DFT results

When GeZrF6 [Cmme] is calculated with DFT-r2SCAN, the calculated band gap is 4.92 eV.
When V7Rh [I4/mmm] (-1% biaxial strain in the (001) plane) is calculated with rMS-RPBEl, the calculated band gap is 0.00 eV.
When In5AlN6 [P3m1] is calculated with DFT-HSE06, the calculated band gap is 0.87 eV.
We ran r2SCAN0 on Hg2Cd6S7Se [P3m1] and found that its calculated band gap is 2.17 eV.
We ran PBEsol+DMFT on B20 RuGe [P213] and found that its calculated band gap is 0.00 eV. In the lab, it shows a band gap of 0.15 eV (B20 cubic, ceramic, electrical resistivity).
When WAlSe4 [C2/m] is calculated with DFT-HSE06, the calculated band gap is 0.00 eV.
We ran DFT-HSE06 on CdSnZn2Te4 [I-4] and found that its calculated band gap is 0.91 eV.
We ran PBEsol+D3(BJ) on Hg2Cd2S3Te [P4mm] and found that its calculated band gap is 0.00 eV.
We ran WC on AuIn2 [I4/mcm] and found that its calculated band gap is 0.00 eV. In experiments on AuIn2 (Fm-3m), the band gap is 0 eV (a metal, no gap).
When NiAgCu6 [Pmm2] is calculated with SG4, the calculated band gap is 0.00 eV.
When Ca6AlSnO2 [Fm-3m] (+3% biaxial strain in the (001) plane) is calculated with DFT-HSE06, the calculated band gap is 0.00 eV.
When MoRu [P-3m1] is calculated with HSEsol, the calculated band gap is 0.00 eV. Experiment gives Mo0.5Ru0.5 (alloy) a band gap of 0 eV (a metal, no gap).
We ran DFT-HSE06 on BaHgGe [P63/mmc] (on the lattice of BaHgSn) and found that its calculated band gap is 0.00 eV.
When C14H24N2NiO15P4 [C2/c] is calculated with N12-SX, the calculated band gap is 4.05 eV.
We ran DFT-r2SCAN on MgGeN2 [R-3m] (+1% uniaxial strain along [1-100], other dimensions held) and found that its calculated band gap is 2.96 eV. As measured, MgGeN2 (Pna21) has a band gap of 4.28 eV (film, optical transmittance).
We ran DFT-r2SCAN on Cd5Mg2S6Se [R3m] and found that its calculated band gap is 1.83 eV.
When Mg6OsS6O2 [I4/mmm] is calculated with DFT-r2SCAN, the calculated band gap is 0.76 eV.
When RuIn3 [P42/mnm] (-1.5% biaxial strain in the (110) plane) is calculated with DFT-HSE06, the calculated band gap is 0.48 eV.
We ran DFT-r2SCAN on Ca2PtSn [Cmc21] and found that its calculated band gap is 0.00 eV.
We ran DFT (LDA) on AgSe2O5 [C2/c] and found that its calculated band gap is 0.00 eV.
We ran DFT-HSE06 on HfNiSi3 [Cmmm] and found that its calculated band gap is 0.00 eV.
When In7GaSe4S4 [P3m1] (at 2 GPa) is calculated with SCAN+rVV10, the calculated band gap is 0.89 eV.
When NbCo3B2 [P6/mmm] is calculated with DFT-HSE06, the calculated band gap is 0.00 eV.
When AuAlSnSe4 [C2] (I-4 order) is calculated with B1WC, the calculated band gap is 1.30 eV.